Compound  Space group  Case  Method  Remark  Result  observed
Al2YLaO6  No. 123  -  r2SCAN+D3(BJ)-ATM  without LO-TO splitting  top zone-centre optical mode 811 cm⁻¹  -
ReW3S4Se4  No. 156  -  GFN1-xTB (tight binding)  doubtful: it relaxed to a cell whose proportions differ from the given one's by over 8%  DOS within ~0.4 eV of E_F 0.246 states/eV per atom  -
Nb3Ru2Al7  Fmmm  -0.5% biaxial strain in the (100) plane  MACE-MPA-0 (machine-learned potential)  -  strain energy E_s 0.683 meV atom⁻¹; direction-averaged in-plane stress σ_ip (positive for tension) -1.367 GPa  -
ZnHgTe2  No. 115  -0.75% uniaxial strain along [110]  PBEsol  without LO-TO splitting  top zone-centre optical mode 175 cm⁻¹  -
ZnSiN2  No. 156  +1.2% biaxial strain in the (0001) plane  PBE  -  strain energy E_s 3.484 meV atom⁻¹; direction-averaged in-plane stress σ_ip (positive for tension) 4.372 GPa  -
Bi2Zn4S  No. 123  -  SevenNet-0 (machine-learned potential)  -  enthalpy of formation 0.16 eV per atom  -
MgTiO3  P4mm  at 15 GPa  HSEsol  -  calculated VBM–CBM gap 4.22 eV  MgTiO3 (R-3) at ambient pressure: band gap = 3.7 eV (298 K)
RuBC  No. 186  -  PBEsol  doubtful: it includes the strain energy of another functional's geometry  enthalpy of formation 0.25 eV per atom  -
In2Cu2AgNi  No. 187  at 3 GPa  rVV10  -  DOS within ~0.2 eV of E_F 0.317 states/eV per atom  -
hexagonal BN  -  -  rev-vdW-DF2  -  volume per atom 9.0 Å³ per atom  volume = 9.04 Å³/atom (diffraction)
Ca3AsSb  No. 221  -  r2SCANh  -  calculated E_g^dir 1.421 eV  -
LaCu2InO4  C2/m  +2% biaxial strain in the (001) plane  SevenNet-0 (machine-learned potential)  -  volume per atom 16.5 Å³ per atom  -
VTa3O10  No. 6  -  PET-OMat-S+D3(BJ) (machine-learned potential)  -  volume per atom 13.6 Å³ per atom  -
Mo3NbN4  No. 187  +1% biaxial strain in the (10-10) plane  r2SCAN  -  DOS within ~0.2 eV of E_F 0.339 states/eV per atom; strain energy E_s 4.563 meV atom⁻¹; direction-averaged in-plane stress σ_ip (positive for tension) 7.269 GPa  -
Mn2NaKF6  No. 11  -  PBE+U  -  calculated lowest unoccupied minus highest occupied band energy on the Brillouin-zone sampling grid (can exceed the band gap, 0 if smaller than 0.1 eV) 3.87 eV  -
Ta  Fm-3m  -  PBEsol  -  volume per atom 18.2 Å³ per atom  Ta (P-421m): volume = 18.44 Å³/atom (295 K, diffraction)
VCoNaO4  No. 63  -  PBE+U  -  enthalpy of formation -2.06 eV per atom  -
TiZrHf2N4  No. 8  -  PBE  -  volume per atom 11.3 Å³ per atom  -
Zn3CdMg2O6  No. 47  +1.6% biaxial strain in the (001) plane  r2SCAN  -  volume per atom 10.5 Å³ per atom  -
AlCuNaS3  No. 44  -  PBE  -  volume per atom 18.2 Å³ per atom  -
Bi2MnY  No. 139  -  PBE  -  net magnetization 0.98 μB per atom  -
BiSb3S2Te4  Cm  -  revPBE+D3(BJ)  doubtful: it includes the strain energy of another functional's geometry  enthalpy of formation -0.24 eV per atom  -
TiWS2Te2  No. 187  at 6 GPa  PBE+D3(BJ)  -  net magnetization 0.09 μB per atom  -
Co5RuTaNb  No. 25  at 7.5 GPa  LAK  -  DOS within ~0.2 eV of E_F 0.625 states/eV per atom  -
ZrV5CN5  P3m1  +2% biaxial strain in the (0001) plane  revTPSS  -  DOS within ~0.4 eV of E_F 0.469 states/eV per atom  -
InLiO2  No. 187  at 4 GPa  PBE  -  volume per atom 12.3 Å³ per atom  -
Ti2HfPb3O9  No. 123  -  PBEsol  without LO-TO splitting  top zone-centre optical mode 743 cm⁻¹  -
fluorite-type SiO2  Fm-3m  -  r2SCAN  -  enthalpy of formation -1.71 eV per atom  SiO2 (cristobalite): formation enthalpy = -909.5 kJ/mol (298 K)
PbMgSSe  No. 160  -  PBE  without LO-TO splitting  top zone-centre optical mode 223 cm⁻¹  -
CoNiO2  P2/m  -2.4% biaxial strain in the (001) plane  SevenNet-l3i5 (machine-learned potential)  doubtful: it relaxed to a cell whose proportions differ from the given one's by over 8%  strain energy E_s 10.43 meV atom⁻¹; direction-averaged in-plane stress σ_ip (positive for tension) -7.767 GPa  -
InAuI4  No. 166  -  r2SCAN  -  DOS within ~0.4 eV of E_F 0.780 states/eV per atom  -
FeLiP2O7  No. 4  +3% biaxial strain in the (001) plane, other dimensions held  PBEsol  -  avg. NN distance r_NN 1.612 Å; minimum first-shell distance around O 1.521 Å; longest O bond length in the first coordination shell 1.621 Å  -